First-principles data

V4Mo (space group R-3m) by HSE06 -> theoretical Eg 0.00 eV
La4SnSe3 (space group I4/mmm), -0.75% [110] uniaxial strain by r²SCAN-L -> theoretical Eg 0.00 eV
VIr2Zn (space group P4/mmm) by PBEsol -> theoretical Eg 0.00 eV
RbMg4Sb3 (space group P4/mmm) by PBEsol -> theoretical Eg 0.71 eV
C2Cl4N3P (space group Cmcm) by SCAN+rVV10 -> theoretical Eg 4.12 eV
CrSi2 (space group Fddd), +1.12% shear strain between [010] and [100] by mBJ (remark: doubtful) -> theoretical Eg 0.20 eV [lab value: unstrained CrSi2 (P6222): band gap = 0.35 eV]
Sn6GeSi5 (space group P3m1), +0.75% biaxial strain in the (11-20) plane by PBEsol -> theoretical Eg 0.00 eV
Ti2Al3Pt3 (space group R-3m) by HSE06 -> theoretical Eg 0.00 eV
Zr5TaRu8Ga2 (space group P2/m), +2.4% biaxial strain parallel to (100) by r2SCAN -> theoretical Eg 0.00 eV
K2LiGaF6 (space group Fm-3m), at p = 7.5 GPa by PBEsol -> theoretical Eg 6.92 eV
CsKBi3 (space group Fmmm) by MS-PBEl -> theoretical Eg 0.00 eV
NdSCl (space group P4/nmm) by LDA (VWN) -> theoretical Eg 0.00 eV
SnPtTe4 (space group C2/m) by HSE06 -> theoretical Eg 0.00 eV
Sc2Zr3Co2 (space group C2/m), at 1.5 GPa by r2SCAN -> theoretical Eg 0.00 eV
1T-Nb2CS2 (space group P-3m1), at p = 1 GPa by optB86b-vdW -> theoretical Eg 0.00 eV [lab value: Nb2CS2 (MXene) at ambient pressure: band gap = 0 eV (a metal, no gap)]
Cs2CaZn2S4 (space group C2/m), +1% [010] uniaxial strain by DSH+SOC -> theoretical Eg 4.49 eV
ZnSnP14 (space group Pnma) by r²SCAN0 -> theoretical Eg 2.74 eV [lab value: band gap = 1.6 eV]
MgBeZn2O4 (space group I-42m) by rMS-RPBEl -> theoretical Eg 2.32 eV
TaHfW4 (space group C2/m), using the TaNbW4 cell parameters by PBEsol -> theoretical Eg 0.00 eV
In2Al2BP5 (space group Cm), +2.4% biaxial strain parallel to (010) by HSE06 -> theoretical Eg 1.52 eV
AgCu4Mg3Zn (space group Fmm2) by HSE06 -> theoretical Eg 0.00 eV
Ag2HgSiOTe3 (space group Cm) by HSE06 -> theoretical Eg 1.07 eV
Mn2CoSi3 (space group Cmmm), +3% uniaxial strain along [100] by r2SCAN -> theoretical Eg 0.00 eV
NbSn2SSe5 (space group P3m1), at p = 1.5 GPa by HSE06+D3(BJ) -> theoretical Eg 0.00 eV